Calculated properties

revTPSS gives the strontium zirconium titanium oxide Sr2ZrTiO6 (space group P4mm, No. 99) a calculated minimum direct band gap of 2.443 eV.
revPBE predicts that the cadmium zinc telluride CdZnTe2 (space group P3m1, No. 156) has a calculated minimum direct band gap of 0.734 eV.
PBEsol0 gives the scandium indium nitride Sc3InN4 (space group Pmmm, No. 47) (+1.5% shear deformation between [100] and [010]) a calculated minimum direct band gap of 2.443 eV.
rSCAN gives cubic double perovskite Sr2ZnMoO6 (P = 2 GPa) a calculated minimum direct band gap of 2.611 eV.
r2SCAN0 gives Al2PAs (space group R3m, No. 160) a calculated minimum direct band gap of 3.915 eV.
B3LYP gives GeSi3C3Sn (space group Cm, No. 8) (+3% uniaxial strain parallel to [100]) a calculated minimum direct band gap of 1.349 eV.
HSE06@PBE gives SiCO4 (space group P2, No. 3) (-1.2% isotropic strain within the (010) plane) a calculated minimum direct band gap of 8.768 eV.
PBE0@PBE gives zinc-blende GaAs (space group F-43m) (-3% biaxial strain in the (001) plane) a calculated minimum direct band gap of 1.594 eV. Measurements on unstrained GaAs (F-43m) find a band gap of 1.43 eV (bulk).
LDA gives Ge2HfN4 (space group Cc) (+1.5% biaxial strain in the (100) plane) a calculated minimum direct band gap of 1.470 eV.
GW (G0W0@PBE) gives 3C-SiC a calculated minimum direct band gap of 5.606 eV. As measured, it has a smallest direct gap of 6.0 eV (cubic, 300 K).
PBE0@PBE gives cubic LaAlO3 (space group Pm-3m, No. 221) (+1.5% shear deformation between [110] and [001]) a calculated minimum direct band gap of 5.942 eV. When unstrained LaAlO3 (R-3c) is measured, the band gap is 5.6 eV (single crystal, optical measurement).
PW91 predicts that Ga5AlAs6 (space group P3m1) has a calculated minimum direct band gap of 0.481 eV.
optB88-vdW gives the lithium copper indium sulfide LiCuIn2S4 (space group I-4, No. 82) (with the lattice vectors of LiCuIn2Se4) a calculated minimum direct band gap of 0.305 eV.
HSE06@PBE predicts that TaIrO4 (space group P21/c) (at 5 GPa) has a calculated minimum direct band gap of 2.055 eV.
HSE06@PBE predicts that ZnHgSSe (space group R3m) (+2% uniaxial strain along [11-20]) has a calculated minimum direct band gap of 1.163 eV.
HSE06 predicts that the lanthanum yttrium aluminum oxide LaYAl2O6 (space group R32, No. 155) has a calculated minimum direct band gap of 6.322 eV.
GW (G0W0@PBE) predicts that marcasite-type OsP2 (+0.8% uniaxial strain parallel to [010]) has a calculated minimum direct band gap of 1.030 eV.
PBEsol predicts that Al3As2Sb (space group P3m1, No. 156) (+1% isotropic strain within the (10-10) plane) has a calculated minimum direct band gap of 0.525 eV.
vdW-DF-cx gives H4NF (space group P63mc, No. 186) (+6.75% shear deformation between [1-100] and [0001]) a calculated minimum direct band gap of 6.656 eV.
GW (G0W0@PBE) gives the tin telluride SnTe (space group P63/mmc, No. 194) a calculated minimum direct band gap of 0.629 eV. As measured, SnTe (NaCl type, Fm-3m) has a band gap of 0.18 eV (300 K).
r2SCAN+rVV10 predicts that InGaSSe (space group R3m, No. 160) (+1.6% biaxial strain parallel to (0001), zero out-of-plane strain) has a calculated minimum direct band gap of 0.864 eV.
PBE gives the copper vanadium oxide Cu2V4O11 (space group C2/m, No. 12) (remark: doubtful: the gap is so narrow that the bands may be crossed or inverted) a calculated minimum direct band gap of 0.098 eV.
PBEsol gives the cadmium telluride CdTe a calculated minimum direct band gap of 0.649 eV. In experiments on it, the band gap is 1.5 eV (bulk).
r2SCAN0 gives MgAl2SiO6 (space group P-3m1, No. 164) (+3% isotropic strain within the (0001) plane) a calculated minimum direct band gap of 3.403 eV.